Computed values

| Compound | Space group | Theory | Result | experiment |
|---|---|---|---|---|
| L21 Co2TiGa | - | r2SCAN | ε′(633 nm) 16; imaginary part of the relative permittivity at 633 nm 21 | - |
| La4AsSeS2 | No. 10 | r²SCAN+rVV10 | formation energy per atom -2.3 eV/atom | - |
| VGaAl2 | No. 119 | r2SCAN | nearest-neighbour bond length d(Ga–Al) 2.63 Å; nearest-neighbour bond length d(V–Al) 2.63 Å | - |
| KCuZrSe3 | No. 63 | r2SCAN | K 3p orbital occupancy per atom 6.0; K 3p-band center vs. VBM (occupied states) -14.41 eV; Cu 3d orbital occupancy per atom 9.7; Cu 3d-band center vs. VBM (occupied states) -2.50 eV; Zr 4d orbital occupancy per atom 2.7; Se 4p orbital occupancy per atom 4.8 | - |
| K4NaPu3O12 | No. 12 | r²SCAN+U | K 3p orbital occupancy per atom 6.0; K 3p-band center vs. VBM (occupied states) -12.39 eV; Pu 6d orbital occupancy per atom 1.6; Pu 6d-band center vs. VBM (occupied states) -3.77 eV; Pu 5f orbital occupancy per atom 4.7; Pu 5f-band center vs. VBM (occupied states) -2.28 eV | - |
| PdPt2Au | No. 166 | r2SCAN | intraband plasma frequency 6.48 eV; r.m.s. Fermi speed 4.80 ×10⁵ m/s; ρλ 6.62 ×10⁻¹⁶ Ω m²; smallest principal plasma frequency 5.27 eV; largest principal plasma frequency 7.00 eV; ρλ product along the best axis 5.71 ×10⁻¹⁶ Ω m² | - |
| Sr3AlAs3 | No. 62 | r²SCAN+rVV10 | V/N 28 Å^3/atom | Sr3AlAs3 (Cmce): volume = 28.48 Å³/atom (200 K, diffraction) |
| TaCoGa2 | P4/mmm | r2SCAN | Co-site μ_spin magnitude (incl. SOC) 0.88 μ_B | - |